DFT results

Task: estimate the r²SCAN result for a (010)-oriented orthorhombic Hf₂Nb₂CN₂ surface in Imm2, No. 44 (film thickness 4.5 Å).
Answer: work function φ 3.05 eV

Task: estimate the HSE result for the (101) surface of CuHfP2 in P4/nmm (9.9 Å film).
Answer: work function φ 5.05 eV

Task: estimate the DFT-LDA result for a (010)-oriented orthorhombic Cr₂B surface (film thickness 3.6 Å).
Answer: work function φ 4.11 eV
Experiment gives Cr2B (Fddd) a work function of 2.46 eV (extrapolated to 0 K from linear high-temperature dependence).

Task: estimate the r²SCAN result for a (010) slab of FeCo₅ (slab thickness of about 10 Å).
Answer: work function φ 4.43 eV

Q: What does r²SCAN give for the (001) surface of Pt6Ni5P in Immm (11.5 Å film)?
A: The work function φ is 5.23 eV.

Task: estimate the r²SCAN+SOC result for a (010)-oriented orthorhombic ordered W₀.₅Mo₀.₅GeSi surface in Amm2, No. 38 (film thickness 4.6 Å).
Answer: work function φ 4.43 eV

Q: What does HISS+SOC give for the (101) surface of MoIr in P4/mmm (8.9 Å film)?
A: The work function φ is 5.14 eV.

Q: What does PBEsol+D3(BJ) give for the (10-10) surface of KBiTe2 in R-3m (3.9 Å film)?
A: The work function φ is 4.27 eV.

Q: What does r²SCAN give for a (112̄0)-oriented trigonal TaCo₂NiSi₅ surface in P3m1, No. 156 (film thickness 7.6 Å)?
A: The work function φ is 4.79 eV.

Task: estimate the HSE result for a (112̄0)-oriented trigonal TaWMo₂P₄ surface in P3m1, No. 156 (film thickness 8.1 Å).
Answer: work function φ 4.50 eV

Q: What does r²SCAN give for a (010) slab of Sc₂Ni₂Zn (≈8-Å-thick layer with the outermost Ni substituted by Ir, indices in the ordered crystal's lattice basis)?
A: The work function φ is 3.93 eV.

Task: estimate the r²SCAN+D3(BJ)-ATM result for a (001)-oriented monoclinic AgCu₄ surface in C2/m, No. 12 (film thickness 4.1 Å).
Answer: work function φ 4.30 eV

Task: estimate the GGA-PBEsol result for a (110)-oriented tetragonal Y₅RhAu₄ surface in P4/mmm, No. 123 (film thickness 9.9 Å).
Answer: work function φ 3.37 eV

Q: What does r²SCAN give for a (100)-oriented tetragonal ZrRu₂Si₂ surface in I4/mmm, No. 139 (film thickness 8.1 Å)?
A: The work function φ is 4.76 eV.

Task: estimate the vdW-DF3-opt1 result for a (010)-oriented monoclinic LaY₂Ni₄Zn₂ surface in C2/m, No. 12 (film thickness 6.2 Å).
Answer: work function φ 3.59 eV

Task: estimate the HSE result for the (100) surface of CaNiCN in P4/nmm (8.6 Å film).
Answer: work function φ 2.57 eV

Task: estimate the r²SCAN+rVV10 result for the (110) surface of HfMnIr2 in Fm-3m (6.7 Å film).
Answer: work function φ 4.69 eV

Q: What does BEEF-vdW give for a (101̄0)-oriented trigonal Sc₃AgIn₂ surface in P3̄m1, No. 164 (film thickness 4.3 Å)?
A: The work function φ is 3.71 eV.

Task: estimate the GGA-PBEsol result for a (110)-oriented tetragonal Zr₅MoRh₄ surface in P4/mmm, No. 123 (film thickness 9.3 Å).
Answer: work function φ 4.01 eV

Q: What does SG4 give for a (101) slab of linzhiite (FeSi₂) (film thickness 7.1 Å)?
A: The work function φ is 4.52 eV.
Measurements on FeSi2 (Cmce) find a work function of 4.7 eV (film, ultraviolet photoelectron spectroscopy).

Q: What does r²SCAN give for a (100)-oriented monoclinic Zn₄Ga₅Al₂ surface in C2/m, No. 12 (film thickness 10.4 Å)?
A: The work function φ is 4.17 eV.

Task: estimate the HISS result for a (100)-oriented tetragonal Mg₅LaY₂ surface in I4/mmm, No. 139 (film thickness 10.6 Å).
Answer: work function φ 3.53 eV

Q: What does r²SCAN+SOC give for a (010)-oriented orthorhombic Ti₅NbIr₆ surface in Immm, No. 71 (film thickness 10.5 Å)?
A: The work function φ is 4.45 eV.

Task: estimate the GGA-PBEsol result for a (0001)-oriented hexagonal NpBr₃ surface in P6₃/m, No. 176 (film thickness 8.7 Å) (remark: doubtful: the run may have ended in a false, metastable or unconverged electronic or spin state).
Answer: work function φ 4.65 eV

Task: estimate the DFT-LDA result for a (110)-oriented cubic Ba₂ZnSn surface in Fm3̄m, No. 225 (film thickness 5.8 Å).
Answer: work function φ 2.75 eV

Task: estimate the r²SCAN result for the (101) surface of Sc5Pt4Zn in P4/mmm (13.0 Å film).
Answer: work function φ 3.86 eV

Q: What does HSE give for a (0001) film of Ti2VMo2 (about 14 Å thick (on the ordered crystal's own axes))?
A: The work function φ is 3.45 eV.

Q: What does r²SCAN+rVV10 give for the (110) surface of YTi2Co3 in P4/mmm (8.4 Å film)?
A: The work function φ is 3.78 eV.

Task: estimate the r²SCAN+rVV10 result for the (100) surface of Hf4Ru3Ir in I4/mmm (11.4 Å film).
Answer: work function φ 4.53 eV

Task: estimate the GGA-PBEsol result for a (001)-oriented monoclinic Au₂Ag₈In surface in C2/m, No. 12 (film thickness 18.7 Å).
Answer: work function φ 4.43 eV

Task: estimate the r²SCAN+SOC result for a (100)-oriented orthorhombic PdAu surface in Pmma, No. 51 (film thickness 4.7 Å).
Answer: work function φ 5.38 eV

Task: estimate the rev-vdW-DF2 result for a (001)-oriented orthorhombic Nb₆Mo₅Ru surface in Immm, No. 71 (film thickness 13.5 Å).
Answer: work function φ 4.87 eV